Simulation summary

| formula | symmetry | system | functional | remark | result | expt. |
|---|---|---|---|---|---|---|
| HfS8Sn2Zr | C2/m | -1.2% biaxial strain in the (001) plane | HSE06@PBE | - | theoretical band gap 1.16 eV | - |
| Mn | P63/mmc | at 10 GPa, started as P63/mmc | CHGNet 0.3.0 (machine-learned potential) | - | volume 10.2 Å³ per atom | Mn (I-43m) at ambient pressure: volume = 12.20 Å³/atom (diffraction) |
| TaSe2 | Fmm2 | +2% biaxial strain in the (010) plane, other dimensions held | optB86b-vdW | - | density of states within about 0.2 eV of the Fermi level 0.861 states/eV per atom; mean Fermi velocity 2.516 10⁵ m/s | - |
| Ti5SnSi2 | I4/mcm | - | MS1 | doubtful: it includes the strain energy of another functional's geometry | energy of formation -0.59 eV per atom | - |
| Cl2LiO4Sb3 | Amm2 | - | r2SCAN+D4 | - | mean electron mass 0.57 electron masses | - |
| HfCuZn | P-62m | - | DFT-r2SCAN | - | volume 15.6 Å³ per atom | - |
| Ge5S8Sn3 | Cm | Cm order with 12% unlike pairs | SOGGA | doubtful: it includes the strain energy of another functional's geometry | energy of formation -0.34 eV per atom | - |
| C6H6N2OTe2 | P21 | - | AK13 | - | theoretical band gap 0.79 eV | - |
| Cd2CuGaS4 | I-42m | -1.5% uniaxial strain along [001] | DFT-PBEsol | - | mean electron mass 0.10 electron masses | - |
| NbO5V | P4/nmm | -0.75% uniaxial strain along [100] | r2SCAN+D3(BJ) | - | lattice constant c 4.018 Å; density 4.059 g/cm³; mean distance to the nearest neighbour 1.778 Å; shortest distance from V to its first shell of neighbours 1.609 Å; longest distance from V to its first shell of neighbours 1.609 Å; mean transverse strain 0.348 % | - |
| rhombohedral ErFO | - | - | HSE06+D3(BJ) | - | largest spin moment on one atom 2.956 μB | - |
| InTeO3H | P-1 | - | HSE06+BSE | - | median energy of the optical transitions 6.273 eV | - |
| Ir7Ni2Rh | P3m1 | - | mBEEF | doubtful: the average over energy may be far from the value at the Fermi level itself, and can even change the other way | density of states within about 0.2 eV of the Fermi level 1.281 states/eV per atom | - |
| Hg2S2Te3Zn3 | R3m | -3% uniaxial strain along [1-100] | MACE-MPA-0 (machine-learned potential) | - | energy relative to the unstrained cell 3.399 meV/atom; uniaxial stress, positive in tension -1.232 GPa | - |
| AgCl | R3m | - | DFT-HSE06 | - | mean electron mass 0.34 electron masses | AgCl (Fm-3m): electron mass = 0.43 m_e |
| Rb2Se4Sn2Sr | C2/m | - | DFT-HSE06 | - | theoretical band gap 1.17 eV | - |
| BiCsInTl | R3m | - | DFT-HSE06 | - | theoretical band gap 0.00 eV | - |
| Br6Rb2U | Fm-3m | +4.5% biaxial strain in the (001) plane | DFT-r2SCAN | - | largest spin moment on one atom 2.128 μB; energy relative to the unstrained cell -31.83 meV/atom; mean in-plane stress, positive in tension 0.480 GPa | - |
| Ba5CuZn4 | P4/mmm | - | GAM | - | volume 36.9 Å³ per atom | - |
| Hg3Zn2STe4 | R3m | - | Stillinger-Weber (force field) | - | bulk modulus 48 GPa | - |
| BaMnSb2O8 | C2/m | spins parallel | DFT-r2SCAN | - | largest spin moment on one atom 2.795 μB | - |
| F6Hg2Mg | P-31m | - | mTASK | - | mean electron mass 0.62 electron masses | - |
| AlB4N3P2 | R3m | - | TM | - | median energy of the optical transitions 7.256 eV | - |
| PdPt3Se8 | R-3m | +1.8% shear strain between [11-20] and [0001] | r2SCAN+D3(BJ) | - | mean distance to the nearest neighbour 2.506 Å; shortest distance from Pt to its first shell of neighbours 2.505 Å; longest distance from Pt to its first shell of neighbours 2.507 Å | - |
| chalcopyrite CuInS2 | - | +3% uniaxial strain along [100] | PBEsol+D3 | - | theoretical band gap 0.00 eV | unstrained CuInS2 (chalcopyrite, I-42d): band gap = 1.53 eV (300 K) |
| Pd3Sb4Sr2 | P-4m2 | - | DFT-r2SCAN | - | theoretical band gap 0.00 eV | - |
| BiN2Sc3 | P63/mmc | - | PET-OMat-S (machine-learned potential) | - | energy of formation -1.45 eV per atom | - |
| Cu2SnZr | P63/mmc | - | DFT-r2SCAN | - | theoretical band gap 0.00 eV | - |
| HgZn6Se7 | R3m | - | DFT-HSE06 | - | density 5.661 g/cm³; mean distance to the nearest neighbour 2.478 Å; lattice constant a 4.073 Å; lattice constant c 70.16 Å; mean distance from the Hg site to its 4 nearest neighbours 2.620 Å | - |
| AuCoNb5V | Pmm2 | - | DFT-r2SCAN | - | volume 16.4 Å³ per atom | - |
| Al4Co3Cu | P3m1 | - | r2SCAN+rVV10 | - | density of states within about 0.2 eV of the Fermi level 0.414 states/eV per atom; spin polarisation near the Fermi level -27.06 %; shear modulus (Hill average) 53.12 GPa; Young's modulus (Hill average) 140.2 GPa; elastic constant C11 219.7 GPa; elastic constant C12 105.1 GPa | - |
| chalcopyrite BCuSe2 | I-42d | +1% biaxial strain in the (100) plane, other dimensions held | DFT-HSE06 | - | theoretical band gap 2.49 eV | - |